Formula, Space group, Case, Method, Remark, Result, experiment
rhombohedral Hf6AlN (11-20) surface, R-3, 12.4 Å film, r2SCAN, -, DOS near EF (about ±0.2 eV) 0.819 states/eV per atom, -
monoclinic ZnAl4O7, C2/c, "neutral aluminum vacancy defect (Vac_Al) (site 2 of 2), 48-atom cell", TM, doubtful, calculated widest DOS gap near the Fermi level EF 2.687 eV; calculated HOMO-LUMO gap 0.969 eV, -
tetragonal YScGa, P4/nmm, "neutral gallium antisite on the scandium site (Ga_Sc), 24-atom cell", r²SCAN+SOC, -, DOS near EF (about ±0.4 eV) 1.038 states/eV per atom, -
monoclinic In3Au2P5, C2/m, -, TM, -, DOS near EF (about ±0.4 eV) 0.447 states/eV per atom, -
Ba2ZrSnO6, I4/mmm, "H substituting for O, 1 in 18", DD-r²SCANH, "doubtful: a hybrid seldom loses a moment, so this one has probably kept a false state from its start", calculated widest DOS gap near the Fermi level EF 4.287 eV; calculated HOMO-LUMO gap 0.000 eV; total spin moment per cell 0.000 μ_B; highest spin magnetic moment among all atomic sites 0.000 μ_B, "undoped BaZr0.5Sn0.5O3 (alloy, Pm-3m): band gap 4.2 eV (UV-vis diffuse reflectance at room temperature)"
orthorhombic In2STe2 (100) surface, Imm2, 6.5 Å film, HSE12, -, electron affinity χ 3.78 eV, -
orthorhombic Cr3C (010) surface, Pnma, 13.2 Å film, r2SCAN, -, vacuum work function 4.22 eV, -
BaMgBiF, P4/nmm, "(100) surface, 11.6 Å film", r²SCAN+D3(BJ)-ATM, -, ionization energy 3.37 eV, -
triclinic Cs4Tl4Te4SeS, P-1, -, r2SCAN, doubtful: the cell and its end members may not have kept one structure, excess enthalpy over a mechanical mixture of C2/m Cs2Tl2Te2S and C2/m Cs2Tl2Te2Se 0.946 meV/atom, -
monoclinic BaAg3Sb2, C2/m, -, SCAN+rVV10, -, DOS near EF (about ±0.4 eV) 0.234 states/eV per atom, -
orthorhombic Cs2KRbMg2Cd2Sb4, Fmm2, -, PBEsol+D3(BJ), doubtful: the gap is so narrow that the bands may be inverted, reciprocal of the direction-averaged inverse hole effective mass 0.339 m₀, -
WMoCuAl5, P4/mmm, "neutral W-on-Mo antisite, 32-atom cell", r2SCAN, -, mean outward relaxation of the nearest neighbours around the defect -0.001 Å; maximum atomic displacement in the host lattice 0.005 Å, -
tetragonal TiAu12Ag3, P4/mmm, "neutral silver vacancy defect (Vac_Ag) (site 1 of 2), 32-atom cell, from the pure elements", MACE-MPA-0 (machine-learned potential), -, formation energy E_f 0.57 eV, -
orthorhombic Sc4PdGa3, Pmm2, "neutral gallium vacancy defect (Vac_Ga) (site 3 of 3), 32-atom cell, from the pure elements", PET-MAD-S 1.6 (machine-learned potential), -, formation energy E_f 1.82 eV, -
In3B2P2As3, Cm, "Si substituting for As (next to 1 B), 1 in 9", r²SCAN+D3(BJ)-ATM, -, DOS near EF (about ±0.4 eV) 0.083 states/eV per atom, -
monoclinic Ba3Au4Cu2, C2/m, -, r2SCAN, -, enthalpy of formation -0.60 eV per atom, -